Computed values

NbPt3 in I4/mmm, V_Nb^{×}, Pt-rich case, periodic cell with 36 atoms | PET-OMat-S (machine-learned potential) | E_f 0.50 eV
RbAg3Se2 in C2/m | r2SCAN+SOC (remark: doubtful: it includes the strain energy of another functional's geometry) | E_form -0.52 eV/atom
CeCo4B4-type YRh4B4, Al_B, 1 of 16 replaced | rev-vdW-DF2 (remark: doubtful: it includes the strain energy of another functional's geometry) | energy of substitution -0.17 eV
BiSBr in P21/m, sheet, 1 layer | LDA | ionization potential 6.96 eV
NiCu4(101) surface in I4/mmm, thickness t = 7.4 Å | GGA-PBEsol | E_surf 2.14 J/m^2
Ta3Sn in Pm-3n, Cr_Sn, 1 of 8 replaced | HSE | energy of substitution 1.89 eV
Y2Hf2N3(001) surface in C2/m, thickness t = 10.9 Å | LDA | DOS near EF (about ±0.2 eV) 0.554 states/eV per atom
In5AsSb4 in Cm, V_Sb^{×} (site 2 of 2), supercell of 30 atoms | HSE | computed energy of the lowest unoccupied state relative to the highest occupied state 0.000 eV
MgCd3STe3 in R3m | DD-r2SCANH | computed width of the largest electronic gap close to EF 1.737 eV | computed energy of the lowest unoccupied state relative to the highest occupied state 1.737 eV
Fe3Co4NiB4 in Cm, Ru_Fe (next to 4 B, 5 Co, 3 Fe and 3 Ni), 1 of 9 replaced | optPBE-vdW | DOS near EF (about ±0.4 eV) 0.924 states/eV per atom | spin polarisation near the Fermi level -42.17 % | total spin moment ms of the cell 29.15 μ_B | largest atomic spin magnetic moment 2.134 μ_B
Sc2C in P-3m1, Li_Sc, 1 of 18 replaced | HSE | energy of substitution 1.49 eV
VW5Mo6 in Immm | r²SCAN | DOS near EF (about ±0.4 eV) 0.461 states/eV per atom
Pb3S2Se(010) surface in C2/c, thickness t = 12.7 Å | HSE | computed band-gap energy 1.64 eV
Sc3SnO in C2/m, Mn substituting for Sn, 1 in 6 | GGA-PBEsol | DOS near EF (about ±0.4 eV) 0.757 states/eV per atom | spin polarisation near the Fermi level -5.62 % | total spin moment ms of the cell 0.453 μ_B | largest atomic spin magnetic moment 2.519 μ_B
HfB2 in P-3m1, Sn_Hf, 1 of 18 replaced | r2SCAN+SOC (remark: doubtful: it includes the strain energy of another functional's geometry) | energy of substitution 7.44 eV
Fe3Al2 in Fdd2 | GGA-PBEsol | lattice parameter a 8.559 Å | b-axis length 12.26 Å | c 4.605 Å | crystallographic density Dx 6.090 g/cm3 | avg. NN distance rNN 2.438 Å | min. internuclear distance 2.423 Å
Ti5MoMn6 in Immm | r²SCAN (remark: without LO-TO splitting) | top zone-centre optical mode 334 1/cm
Hf3ZrO8 in Amm2, V_O^{×} (site 1 of 6), supercell of 24 atoms | HSE | computed width of the largest electronic gap close to EF 3.302 eV | computed energy of the lowest unoccupied state relative to the highest occupied state 2.168 eV
V4AuCuC2 in P-6m2, Zn_Cu, 1 of 4 replaced | r²SCAN | DOS near EF (about ±0.4 eV) 0.639 states/eV per atom
CsIO3 in Pmn21, S_O (5-fold site), 1 of 18 replaced | HSE | computed width of the largest electronic gap close to EF 4.204 eV | computed energy of the lowest unoccupied state relative to the highest occupied state 4.204 eV; vs expt.: undoped CsIO3 (R3m): band gap 4.2 eV (powder)
Sr3Zn3Al in P-1, Zn_Sr^{×} (7-fold site), supercell of 28 atoms | HSE | DOS near EF (about ±0.4 eV) 0.536 states/eV per atom
Ba5Ag2Sn in Fmmm, neutral Ag vacancy (site 1 of 2), 32-atom cell | r²SCAN | DOS near EF (about ±0.4 eV) 0.924 states/eV per atom
Pd6Sn2Si(10-10) surface in P-62m, thickness t = 18.0 Å | PET-MAD-S 1.6 (machine-learned potential) | E_surf 1.29 J/m^2
SrPb2F6(001) surface in Immm, thickness t = 18.6 Å | GGA-PBEsol | E_surf 0.30 J/m^2
TaNbMoP3 in P3m1 | GGA-PBEsol | DOS near EF (about ±0.4 eV) 0.353 states/eV per atom
SnGe3Si10 in R3m, Sb_Ge (site 2 of 3), 1 of 9 replaced | BLYP | DOS near EF (about ±0.4 eV) 0.175 states/eV per atom
Cs2NbCl4I2 in I4/mmm | PET-OMat-S (machine-learned potential) | E_form -1.60 eV/atom
KAgZrF6 in P312, Br_F, 2.78% Br-doped | HSE | computed width of the largest electronic gap close to EF 4.859 eV | computed energy of the lowest unoccupied state relative to the highest occupied state 4.859 eV
CuFeCoSnGe in Pmma | PET-OMat-S (machine-learned potential) | Hill shear modulus 71.04 GPa | polycrystalline Young's modulus (Hill) 177.2 GPa | highest phonon frequency at q = 0 for the cell used in the calculation 279.3 1/cm | Poisson's ratio (Voigt–Reuss–Hill average) 0.247 | longitudinal wave velocity of the polycrystalline aggregate 4.979 km s⁻¹ | polycrystalline shear wave velocity 2.884 km s⁻¹
Pb5SnS2Te4 in Pm, Na_Pb (site 3 of 5), 1 of 10 replaced | GGA-PBEsol | energy of substitution -0.53 eV
Pt2AgB in R3m | HISS | computed band-gap energy 0.00 eV
PtCoO2 in R-3m, Ni substituting for Co, 25% Ni | WC | spin polarisation near the Fermi level 36.24 % | total spin moment ms of the cell 1.325 μ_B | largest atomic spin magnetic moment 0.935 μ_B